Simulation summary

When Ca2SnO4 (Pbam) is measured, a = 5.754, b = 9.702, c = 3.266 Å (diffraction, on the paper's own axes). hybrid DFT (HSE06) gives calcium orthostannate in Pbam (+1.5% (001) biaxial strain) a unit-cell edge length a of 5.823 Å, a b lattice parameter of 9.887 Å, a unit cell dimension c of 3.235 Å, a calculated density of 4.687 g/cm^3, an avg. NN distance rNN of 2.161 Å and a shortest Ca–neighbor distance in the first coordination shell of 2.366 Å.
DFT (r2SCAN) predicts that BaIr2Ru in R3m (lattice parameters set to BaIr2Ni values) has an average DOS within approximately ±0.2 eV of the Fermi level of 1.164 states/eV per atom and an average band velocity magnitude at EF of 2.591 10⁵ m/s.
DFT (PBEsol) predicts that BeZn2S3 in P3m1 has an ε(0) of 8.5.
DFT (r2SCAN) predicts that CdPtSn2O6 in Cmmm (6 GPa) has a longest Sn bond length in the first coordination shell of 2.066 Å and a relative volume change of -3.069 %.
DFT (r2SCAN) predicts that RhNiIn2 in Fm-3m has an atomic volume of 15.9 Å^3/atom.
SCAN+rVV10 predicts that Li4BaSb2 in R-3m has an atomic volume of 24.5 Å^3/atom.
PET-MAD-S 1.6 (machine-learned potential) predicts that Zr3C2 in P-3m1 (+0.75% biaxial strain in the (11-20) plane) has an E_strained − E_unstrained of 1.459 meV atom⁻¹ and a direction-averaged in-plane stress σip (positive for tension) of 1.909 GPa.
BLYP predicts that In2O3 in P63/mmc has a lowest zone-center optical phonon frequency (negative if imaginary) of 56.40 cm⁻¹.
r2SCAN+SOC gives KNaBa2Br6 in R3 a theoretical lowest direct band-gap energy E_dir of 5.027 eV.
DFT (r2SCAN) gives CdMgS2 in Pmn2_1 ([001] axis strained by +2.4%, remaining dimensions unchanged) (remark: without LO-TO splitting) a highest-frequency Γ mode without LO–TO splitting of 340 cm⁻¹.
DFT (PBEsol) gives SrV2PdO8 in P-3 a lowest zone-center optical phonon frequency (negative if imaginary) of 37.86 cm⁻¹, a mean high-frequency relative permittivity of 5.842, a polarization-averaged long-wavelength refractive index of 2.417 and a ne − no of -0.263.
rSCAN predicts that Ca2In in I4/mmm has an average DOS within approximately ±0.2 eV of the Fermi level of 0.619 states/eV per atom and an average band velocity magnitude at EF of 6.100 10⁵ m/s.
DFT-LDA gives MgZn3S3Te in Pmn2_1 (remark: doubtful: it includes the strain energy of another functional's geometry) a ΔEf of -0.87 eV/atom.
LAK predicts that MoW2 in Cmme (on the lattice of TaW2) has an average DOS within approximately ±0.2 eV of the Fermi level of 0.427 states/eV per atom.
HSE06+D3 predicts that Ga2TeS in P-3m1 (+4.5% shear strain between [1-100] and [0001]) has a lowest zone-center optical phonon frequency (negative if imaginary) of 14.70 cm⁻¹.
DFT (r2SCAN) predicts that Al4NP2As in Pm has a ΔEf of -0.73 eV/atom.
hybrid DFT (HSE06) gives Li3AgSr4As4 in I-42m an atomic volume of 23.7 Å^3/atom.
DFT (PBEsol) gives Co2AuSi2 in P4/mbm an average DOS within approximately ±0.2 eV of the Fermi level of 0.332 states/eV per atom, an isotropic shear modulus μ (Hill approximation) of 71.84 GPa, a Hill-averaged Young's modulus of 194.2 GPa, a second-order elastic constant C11 of 335.0 GPa, a second-order elastic constant C12 of 178.7 GPa and a second-order elastic constant C13 of 131.9 GPa.
DFT-LDA gives Sn4Ge2SeS5 in Cm (remark: doubtful: it includes the strain energy of another functional's geometry) an enthalpy of mixing ΔH_mix from the P3m1 end members Sn2GeSe3 and Sn2GeS3 of 1.871 meV atom⁻¹.
DFT (r2SCAN) gives Hf3ScCo2 in Fmm2 an average DOS within approximately ±0.4 eV of the Fermi level of 0.959 states/eV per atom, a Γ-point frequency of the computational cell's topmost phonon branch of 240.8 cm⁻¹ and an enthalpy of mixing ΔH_mix from the I4/mcm end members Sc2Co and Hf2Co of 16.98 meV atom⁻¹.
DFT (r2SCAN) gives LiRhS2 in P-3m1 (shear strain of +4.5% between the [0001] and [1-100] directions) (remark: without LO-TO splitting) a highest-frequency Γ mode without LO–TO splitting of 332 cm⁻¹.
v2-sregTM predicts that Mg2Y6Ga3Si in I4mm (-0.8% (001) biaxial strain) has a theoretical VBM–CBM gap of 0.00 eV.
DFT (r2SCAN) gives strontium pyroantimonate weberite (-0.8% (001) biaxial strain) an atomic volume of 13.5 Å^3/atom.
DFT (r2SCAN) predicts that Cu2NiPt in P4/mmm (lattice parameters set to Cu2NiCo values) has a total magnetic moment per atom of 0.00 Bohr magnetons per atom.
hybrid DFT (HSE06) gives Li4HgN2 in R-3m a theoretical lowest direct band-gap energy E_dir of 2.186 eV.
hybrid DFT (HSE06) predicts that CoFe7 in Fm-3m (remark: doubtful) has an atomic volume of 12.6 Å^3/atom.
DFT (PBEsol) gives AlNiP in P4/nmm a ΔEf of -0.49 eV/atom.
In experiments on unstrained Cs2NaFeCl6 (Fm-3m), the ordered moment is 3.4 μB (for Fe, 1.5 K, neutron powder diffraction). revTPSS predicts that Cs2NaFeCl6 double perovskite in Fm-3m (+0.75% shear strain between [001] and [110]) has a largest on-site spin moment of 3.919 Bohr magnetons.
DFT (r2SCAN) gives Sc2RuIr in P4/mmm a θD from elastic constants of 366.1 K.
DFT (r2SCAN) gives CdGaAlSSe3 in P1 (+2% (001) biaxial strain) a theoretical VBM–CBM gap of 2.40 eV.
hybrid DFT (HSE06) predicts that Sn3HgPb2S6 in P-31m has a ΔEf of -0.29 eV/atom.
SevenNet-l3i5 (machine-learned potential) gives YAgSe2 in Pmm2 a ΔEf of -1.13 eV/atom.